First-principles data

Measurements on Ba2PdO3 (Immm) find a volume of 17.39 Å³/atom (diffraction). r2SCAN gives Ba₂PdO₃ [No. 71] a volume of 17.5 Å³/atom. r²SCAN+rVV10 predicts that cubic Ag(110) on orthorhombic ScAlO₃(001), lattice match 4 has a shortest distance across of 2.26 Å and an interface dipole of 0.00875 eV. r²SCAN+rVV10 with HSE06 band edges predicts that orthorhombic CaTiO₃(100) grown on cubic ScPdSb(110), lattice match 2 has a valence offset (film less substrate) of -4.05 eV and a conduction offset (film less substrate) of -0.521 eV. r²SCAN+rVV10 predicts that P4/nmm PrOCl(001) on Fd-3m C(100) has a work of separation of 0.473 J/m² and a shortest distance across of 2.92 Å. HSE06 + spin-orbit coupling gives Zn0.125Cd0.875Te/Cd0.3125Mg0.6875Te on Zn0.25Cd0.75Te(001) an electron barrier from the first layer into the second of 0.585 eV, a hole barrier from the first layer into the second of 0.473 eV, a calculated first layer's gap of 1.30 eV and a calculated second layer's gap of 2.36 eV. r²SCAN+rVV10 gives the (010) surface plane of GaAl₂N₃ [No. 8] a surface energy of 2.52 J/m2. r²SCAN+rVV10 gives a PtSeS/WSSe heterobilayer a binding energy of 16.4 meV/Å², a spacing of 3.43 Å and an interface dipole of 0.161 eV. r²SCAN with HSE06 band edges predicts that Gd/ZnTe(110) (remark: this method failed a lab check: a barrier's change between two contacts on one III–V crystal; this method failed a lab check: a barrier's change between two nitrides or other such compounds on Si or Ge; 4f levels left out) has an electron barrier of 0.697 eV and a hole barrier of 1.26 eV. r²SCAN+rVV10 predicts that cubic Li(110) on monoclinic Ir₄Si₅(101̄), lattice match 4 has a work of separation of 2.53 J/m², a shortest distance across of 2.44 Å and a contact potential of -1.38 eV. r²SCAN+rVV10 with HSE06 band edges predicts that I4/mmm TiAl3(101) on Imm2 SrSi6N8(010) (remark: this method failed a lab check: a barrier's change between two metals on one substrate) has an electron barrier of 1.80 eV and a hole barrier of 2.64 eV. r²SCAN+rVV10 with HSE06 band edges gives Fm-3m NiSi2(111) on P3221 CaIr2P2(0001) (remark: this method failed a lab check: a barrier's change between two metals on one substrate) an electron barrier of 0.312 eV and a hole barrier of 0.359 eV. r²SCAN+rVV10 with HSE06 band edges gives rhombohedral ZnSnF₆(112̄0) grown on cubic CaO(100) a valence offset (film less substrate) of -4.55 eV and a conduction offset (film less substrate) of -3.53 eV. Measurements on Ca2Hg (Pnma) find a formation enthalpy of -120 kJ/mol, or -0.415 eV/atom (298 K, Knudsen effusion mass spectrometry). r2SCAN predicts that Ca2Hg [Pnma] has an energy of formation of -0.45 eV/atom. r²SCAN+rVV10 predicts that hexagonal MoP(0001) on cubic CoAl₂O₄(111) (remark: this method failed a lab check: work of separation) has a work of separation of 1.99 J/m². r²SCAN+rVV10 gives Im-3m Ta(110) on I41/a BaAu2O4(110), fit 3 a shortest distance across of 1.96 Å and an interface dipole of 0.0935 eV. r²SCAN+rVV10 predicts that trigonal CaZn₂P₂(101̄1) on rhombohedral KBiS₂(101̄1) has a work of separation of 0.587 J/m², a shortest distance across of 2.81 Å and an interface dipole of 0.470 eV.